Simulation summary

tetragonal FeCoPtNi in P4mm / DFT (LDA) / net magnetic moment μ 1.37 Bohr magnetons per atom [experiment: Fe0.25Co0.25Ni0.25Pt0.25 (alloy, Fm-3m): saturation moment per atom = 1.464 μB (magnetization isotherm at 50 K)]
orthorhombic CsInVO₄ in Imm2 / PBE+U / net magnetic moment μ 0.00 Bohr magnetons per atom
CoPt2Ni in P3m1, +1.5% biaxial strain in the (0001) plane / DFT (LDA) / net magnetic moment μ 0.81 Bohr magnetons per atom
orthorhombic Fe₂CoPtB₂ in Fmm2 / DFT-r2SCAN / net magnetic moment μ 1.05 Bohr magnetons per atom
NaFeBr4 in P4/mmm / DFT-r2SCAN / net magnetic moment μ 0.00 Bohr magnetons per atom
rhombohedral silver iron oxide (AgFeO₂) in R3̄m, +3% uniaxial strain along [1-100] / DFT-r2SCAN / net magnetic moment μ 0.56 Bohr magnetons per atom
L10 iron platinum in P4/mmm, +1.5% biaxial strain in the (001) plane, other dimensions held / DFT (LDA) / net magnetic moment μ 1.57 Bohr magnetons per atom [experiment: unstrained FePt (P4/mmm): net moment = 1.7 μB/atom]
tetragonal Ag₂Cr₂MnO₇ in P4̄2₁m / DFT-r2SCAN / net magnetic moment μ 0.58 Bohr magnetons per atom
orthorhombic Mn₃Fe₅ in Cmm2, at 12 GPa / LDA (VWN) / net magnetic moment μ 1.44 Bohr magnetons per atom
cubic Mg₂VO₄ in Fd3̄m, spins alternating (001) planes / DFT-PBEsol / net magnetic moment μ 0.00 Bohr magnetons per atom
triclinic BaFe₂P₂O₈ in P1̄, +2.4% uniaxial strain along [010] / revTPSS / net magnetic moment μ 0.62 Bohr magnetons per atom
hexagonal Mn₃Fe₃Sn₂ in P6̄m2, +3% biaxial strain in the (0001) plane, other dimensions held / DFT-PBE (remark: doubtful: the cell may not be fully relaxed) / net magnetic moment μ 1.80 Bohr magnetons per atom
CrTi2TaC4 in Cmmm / DFT-PBE / net magnetic moment μ 0.00 Bohr magnetons per atom
ScFe5 in P6/mmm / DFT-PBE / net magnetic moment μ 1.52 Bohr magnetons per atom
fcc nickel / DFT (LDA) / net magnetic moment μ 0.61 Bohr magnetons per atom [experiment: saturation moment per atom = 0.6 μB (bulk)]
trigonal CrNiSe₂ in P3̄m1, -0.8% uniaxial strain along [1-100] / WC / net magnetic moment μ 0.56 Bohr magnetons per atom